Formula	Symmetry	Case	Method	Remark	Result	lab value
RbAgHgTe2(100)	C2/m, #12	6.9-Å-thick slab	DFT-LDA	-	ionization energy 4.12 eV	-
VIr3(0001)	P63/mmc, #194	8.6-Å-thick slab	MS-B86bl	doubtful: it includes the strain energy of another functional's geometry	surface energy γ 2.90 J/m2	-
TaNbW2Se8	P3m1	neutral Se vacancy (site 1 of 8), 36-atom cell, from the pure elements	HSE06 hybrid DFT	doubtful: it includes the strain energy of another functional's geometry	E_form 2.43 eV	-
Mg2La	P63/mmc	neutral La-on-Mg antisite (site 2 of 2), 36-atom cell, La-rich	HSE06 hybrid DFT	doubtful: it includes the strain energy of another functional's geometry	E_form 0.36 eV	-
PtSSe	P-3m1	In substituting for Pt, 1 in 8	rev-vdW-DF2	-	DOS near E_F (about ±0.4 eV) 0.233 states/eV per atom	-
CuAl2Se4(101)	I-42m, #121	4.8-Å-thick slab	DFT-LDA	-	DOS near E_F (about ±0.2 eV) 0.993 states/eV per atom	-
CaTi2Ga4	I4/mmm, #139	-	SCAN+rVV10	-	DOS near E_F (about ±0.4 eV) 0.720 states/eV per atom	-
BaGaGeH(11-20)	P3m1, #156	6.5-Å-thick slab	HISS+SOC	-	calculated smallest direct gap 0.949 eV	-
BaNiO2(100)	Cmcm, #63	11.3-Å-thick slab	r2SCAN meta-GGA	-	surface energy γ 1.23 J/m2	-
Co4ZnGa3(110)	P4/mmm, #123	10.0-Å-thick slab	HSE06 hybrid DFT	doubtful: it includes the strain energy of another functional's geometry	surface energy γ 2.02 J/m2	-
Y2C(001)	Fd-3m, #227	7.7-Å-thick slab	MS0	-	DOS near E_F (about ±0.2 eV) 0.458 states/eV per atom	-
Mg2CdSe3(010)	Cc, #9	19.0-Å-thick slab	r2SCAN meta-GGA	-	ionization energy 6.43 eV	-
Ba2Se3(110)	I41md, #109	12.8-Å-thick slab	mBEEF	-	electron affinity (EA) 3.41 eV	-
LiZnPO4(100)	I-4, #82	11.8-Å-thick slab	r2SCAN meta-GGA	-	ionization energy 8.02 eV	-
Tl2ZrF6(10-10)	P-3m1, #164	10.5-Å-thick slab	HSE06 hybrid DFT	-	surface energy γ 0.09 J/m2	-
Hf4Se3STe4	Cm, #8	-	HSE06+D3(BJ)	doubtful: it includes the strain energy of another functional's geometry	ΔH_f -1.27 eV/atom	-
K2PtCl6-type Rb2HfCl6	-	neutral native Hf interstitial (Hf(i)), supercell size: 36 atoms, reference: pure elements	MACE-MPA-0 (machine-learned potential)	-	E_form 4.91 eV	-
Al3As2Sb	P63mc	(10-10) surface, 7.1 Å film	DFT-LDA	-	calculated E_gap 1.01 eV	-
YRhPO	P4/nmm	(100) surface, 3.9 Å film	r2SCAN meta-GGA	-	WF 4.63 eV	-
α-Si3N4	-	Mg substitutional on Si (MgSi) (site 1 of 2), 1 out of 12	r2SCAN meta-GGA	-	calculated maximum gap around the Fermi energy 4.655 eV; calculated energy of the lowest unoccupied state relative to the highest occupied state 0.134 eV	undoped Si3N4 (P31c): optical gap = 5.6 eV (powder, diffuse reflectance edge)
Sn2Pt2S5Se3	P3m1, #156	neutral antisite S on the Pt sublattice (SPt) (next to 6 S), calculated in a cell of 36 atoms	HSE06+D3	-	average outward displacement of the defect's nearest neighbors 0.061 Å; greatest distance moved by any host atom 0.086 Å	-
rock-salt YSb	-	-	r2SCAN meta-GGA	-	volume per atom 29.9 A^3/atom	volume = 29.28 Å³/atom (diffraction)
SrBi2HfO6	R3	-	DFT (PBEsol)	-	ΔH_f -2.32 eV/atom	-
PdF4	I41md	Ir substituting for Pd, 1 in 8	HISS	-	calculated maximum gap around the Fermi energy 2.228 eV; calculated energy of the lowest unoccupied state relative to the highest occupied state 2.228 eV; net spin magnetization integrated over the cell 1 μB; largest on-site spin moment 0.614 μB	-
BaPd2Ag4(100)	I4/mmm, #139	10.5-Å-thick slab	DFT-LDA	-	DOS near E_F (about ±0.2 eV) 0.346 states/eV per atom	-
Rh2CuAl	P4/mmm, #123	-	AM05	-	DOS near E_F (about ±0.4 eV) 0.842 states/eV per atom	-
ZrNiSi2	Cmcm	(001) surface, 13.4 Å film	HISS	-	DOS near E_F (about ±0.2 eV) 0.200 states/eV per atom	-
ZnTiO3(110)	P-1, #2	11.7-Å-thick slab	HSE06 hybrid DFT	-	mean nearest-neighbour (NN) spacing 1.813 Å; height difference between the highest and lowest nuclei in the film 10.95 Å; shortest interatomic distance 1.713 Å	-
delafossite ScCuO2	R-3m, #166	Li substitutional on Cu (LiCu), 1 out of 7	r2SCAN meta-GGA	-	calculated maximum gap around the Fermi energy 2.606 eV; calculated energy of the lowest unoccupied state relative to the highest occupied state 2.606 eV	undoped ScCuO2 (3-layer polytype, R-3m): optical gap = 3.88 eV (powder, UV-vis absorption spectra)
Ag2BrCl3	Pm, #6	free-standing 2D crystal, number of layers: 3	r2SCAN+D3(BJ)	-	mean nearest-neighbour (NN) spacing 2.486 Å; z_max − z_min of the atomic positions 14.45 Å; average layer-to-layer distance 5.666 Å	-
PNO	Cc, #9	-	DD-r2SCANH	-	calculated maximum gap around the Fermi energy 8.603 eV; calculated energy of the lowest unoccupied state relative to the highest occupied state 8.603 eV	-
Hg3Zn5S4Te4	Pm, #6	neutral missing Hg atom (VHg) (next to 4 S), calculated in a cell of 32 atoms	MS-PBEl	-	calculated energy of the lowest unoccupied state relative to the highest occupied state 0.000 eV	-